S2Se4Sn3 (#164) (biaxially strained by +4.5% in the (0001) plane) was studied in PET-OMAD-S+D3(BJ) (machine-learned potential) (remark: doubtful: it relaxed to a cell whose proportions differ from the given one's by over 8%), where its volume equals 22.8 A^3/atom.

W4S7Se (Cm) was studied in GFN1-xTB (tight binding) (remark: doubtful: it relaxed to a cell whose proportions differ from the given one's by over 8%), where its volume equals 17.3 A^3/atom.

Within HSEsol, Ga4InP3Sb2 (#8) is found to have a volume of 23.9 A^3/atom.

Within PBEsol, CsZnSbBr5Cl (P1) is found to have a volume of 36.9 A^3/atom.

Within optB88-vdW, Ag5Sr (#191) (biaxially strained by +1.5% in the (11-20) plane) is found to have a volume of 22.2 A^3/atom. As measured, unstrained Ag5Sr (P6/mmm) has a volume of 21.29 Å³/atom (diffraction).

Ge5SSe3Te (#160) was studied in LDA, where its volume equals 21.8 A^3/atom.

Within PBEsol, Ge9Si2Sn (#156) is found to have a volume of 23.2 A^3/atom.

CdPRb (#194) was studied in HSE06, where its volume equals 30.4 A^3/atom.

BaLaO6SrTa (#146) was studied in PBEsol, where its volume equals 15.4 A^3/atom.

AlGaN2 (#156) (SL with (m, n) = (1, 1)) was studied in AM05, where its volume equals 10.9 A^3/atom.

gallium antimonide (#36) was studied in r2SCAN+D3(BJ)-ATM, where its volume equals 28.4 A^3/atom.

Cd2SiGeN4 (I-4) was studied in HSE06, where its volume equals 12.3 A^3/atom.

S5SeSn2Ti (#156) was studied in MACE-MPA-0+D3(BJ) (machine-learned potential), where its volume equals 21.7 A^3/atom.

Within r²SCAN, CGaHf2 (#160) is found to have a volume of 16.3 A^3/atom.

Within LDA, BaLiN (#131) is found to have a volume of 19.5 A^3/atom.

Within r²SCAN, GeSc2Te (#194) (uniaxial strain ε = +3.6% along [11-20]) is found to have a volume of 23.8 A^3/atom.

Within r²SCAN, MoZn3 (P4/mmm) is found to have a volume of 14.3 A^3/atom.

Within HSEsol, NiV (#221) is found to have a volume of 12.2 A^3/atom.

Within MACE-MPA-0 (machine-learned potential), Al6Si5 (#167) is found to have a volume of 19.3 A^3/atom.

Within rev-vdW-DF2, InPt2SiSr2 (#99) is found to have a volume of 25.2 A^3/atom.

Cs2KInBr2Cl2 (P2/m) was studied in r²SCAN, where its volume equals 39.8 A^3/atom.

SY4 (#166) was studied in PBEsol, where its volume equals 27.8 A^3/atom.

In3GaP3Sb (R3m) (-1.5% uniaxial strain along [1-100]) was studied in PET-OMat-S (machine-learned potential), where its volume equals 27.1 A^3/atom.

Within GAM, Cd2MgS4Zn (#160) is found to have a volume of 24.4 A^3/atom.

Within HSE06, AsGaIn3N2Sb (#8) is found to have a volume of 20.9 A^3/atom.

BHfNNb (#160) was studied in MACE-MPA-0 (machine-learned potential), where its volume equals 12.0 A^3/atom.

sulfur (#63) was studied in HSE06+D3, where its volume equals 25.8 A^3/atom. In the lab, S (Fddd) shows a volume of 25.78 Å³/atom (diffraction).

Within TPSS, Ca6S6Se2Sn (#225) is found to have a volume of 25.4 A^3/atom.

Within PBEsol, BaMg3Te4 (Pm-3m) is found to have a volume of 31.1 A^3/atom.

Within LDA+U, NaFeO6I (P312) is found to have a volume of 11.8 A^3/atom.

Within PBEsol, Hf2N2Se (#194) (biaxially strained by -0.75% in the (0001) plane) is found to have a volume of 14.5 A^3/atom.

Ca3PbSe4 (#47) was studied in HSE06, where its volume equals 27.2 A^3/atom.